Pt3Ag (Pm-3m): theory against experiment

Lattice constant a. Calculations give 3.918 Å with LDA. Experiment gives 3.89 Å (L1_2), 3.9 Å (AuCu3 I type (L1_2)) and 3.88 Å (γ, L1_2 (AuCu3 type), composition approximate).

Volume. Calculations give 15.04 Å³/atom with LDA, 17.07 Å³/atom with BLYP, 15.67 Å³/atom with r²SCAN and 15.89 Å³/atom with MACE-MPA-0 (machine-learned potential). Measurements give 14.83 Å³/atom (diffraction).